Computed values

At the r²SCAN level, AlCu₂Ni₃ (P-3m1, No. 164) shows a volume of 11.1 Å³ per atom.
According to GGA-PBEsol, Ni2Au3CuSn6 (P-31m) has a volume of 19.5 Å³ per atom.
In the lab, RuTa (P4/mmm) shows a volume of 15.96 Å³/atom (diffraction). At the r²SCAN level, RuTa (C2/c, No. 15) shows a volume of 15.9 Å³ per atom.
At the rev-vdW-DF2 level, Zr₂O₂TeS (Imma, No. 74) shows a volume of 18.4 Å³ per atom.
At the GGA-PBEsol level, Be₇MgC₄ (P-43m, No. 215) shows a volume of 7.5 Å³ per atom.
At the HSE06+D3 level, ordered HfS₀.₂Se₁.₆Te₀.₂ (Cm, No. 8) shows a volume of 26.0 Å³ per atom.
According to LDA, Bi₃SbSe₄Cl₄ (Cm, No. 8) has a volume of 27.6 Å³ per atom.
At the GGA-PBEsol level, MnFe2ZnN (P4/mmm) shows a volume of 10.2 Å³ per atom.
According to PET-MAD-S 1.6+D3(BJ) (machine-learned potential), ordered In₀.₅Ga₀.₅S₀.₇₅Se₀.₂₅ (Cm, No. 8) has a volume of 24.6 Å³ per atom.
According to rev-vdW-DF2, ordered Al₃Te₃.₅Se₀.₅ (Pm, No. 6) has a volume of 26.5 Å³ per atom.
At the MACE-MPA-0 (machine-learned potential) level, AlAuV₄B₂ (Amm2, No. 38) shows a volume of 12.9 Å³ per atom.
According to r²SCAN, W₃Nb₅ (P4/mmm, No. 123) has a volume of 17.1 Å³ per atom.
According to SevenNet-l3i5+D3(BJ) (machine-learned potential), In₂Se₅ (C2/m, No. 12) has a volume of 27.2 Å³ per atom.
According to PET-MAD-S 1.6+D3(BJ) (machine-learned potential), MgCd2HgSeTe3 (P1) has a volume of 32.7 Å³ per atom.
According to PET-MAD-S 1.6 (machine-learned potential), CdPb₂Se₃ (Immm, No. 71) has a volume of 27.3 Å³ per atom.
According to GGA-PBEsol, AuTlThSeS₂ (Cmcm, No. 63) has a volume of 25.7 Å³ per atom.
At the GGA-PBEsol level, MgY2Zn2Cd2 (C2/m) shows a volume of 21.4 Å³ per atom.
At the r2SCAN+D3(BJ) level, Ga₂InPtLa (P4/nmm, No. 129) shows a volume of 21.2 Å³ per atom.
According to PET-OMat-S (machine-learned potential), In₂B₂PAs₃ (Cm, No. 8) has a volume of 20.1 Å³ per atom.
At the SevenNet-l3i5+D3(BJ) (machine-learned potential) level, AgSbOS (P4/nmm, No. 129) shows a volume of 16.6 Å³ per atom.
According to r²SCAN, NiSr₈Ba₆ (R-3, No. 148) has a volume of 56.5 Å³ per atom.
At the GGA-PBEsol level, AlGaMgO₄ (Imma, No. 74) shows a volume of 10.0 Å³ per atom.
According to r²SCAN, Nb5In (P4/mmm) has a volume of 18.6 Å³ per atom.
According to r²SCAN, ordered CsAg₂Br₀.₅Cl₂.₅ (Amm2, No. 38) has a volume of 31.4 Å³ per atom.